DFT-r2SCAN predicts that Pt6Cu3H (space group Pmmn) has an E$_{f}$ of -0.04 eV/atom.
DFT-r2SCAN predicts that AuSc15O16(SeO3)8 (space group P1) has an E$_{f}$ of -2.59 eV/atom.
DFT-r2SCAN predicts that Ac$_{2}$AgPO$_{2}$ (space group R3m, No. 160) has an E$_{f}$ of -2.39 eV/atom.
DFT-r2SCAN predicts that Sc$_{3}$HfN$_{4}$ (space group R$\bar{3}$m, No. 166) has an E$_{f}$ of -2.16 eV/atom.
DFT-HSE06 gives Ag$_{4}$AuRu$_{3}$(SO$_{4}$)$_{8}$ (space group P$\bar{1}$, No. 2) an E$_{f}$ of -1.07 eV/atom.
DFT-r2SCAN gives Cu$_{2}$Mg$_{3}$GeO$_{6}$ (space group C2/m, No. 12) an E$_{f}$ of -2.06 eV/atom.
r2SCAN+U gives quadruple perovskite YCu$_{3}$Fe$_{4}$O$_{12}$ (space group Im$\bar{3}$, No. 204) an E$_{f}$ of -1.61 eV/atom.
DFT-r2SCAN gives V$_{4}$WSi$_{3}$ (space group I4/mcm, No. 140) an E$_{f}$ of -0.52 eV/atom.
DFT-r2SCAN predicts that Pt$_{3}$PbSn$_{5}$ (space group P4/nmm, No. 129) has an E$_{f}$ of -0.41 eV/atom.
r2SCANh gives In15IrMo8O48 (space group Fmm2) an E$_{f}$ of -1.83 eV/atom.
DFT-r2SCAN gives dicobalt germanide (space group I4/mmm, No. 139) an E$_{f}$ of 0.10 eV/atom.
DFT-r2SCAN gives La$_{4}$Pb$_{3}$ (space group I$\bar{4}$3d, No. 220) an E$_{f}$ of -0.85 eV/atom. As measured, it has a formation enthalpy of -489.1 kJ/mol (300 K, direct isoperibol calorimetry).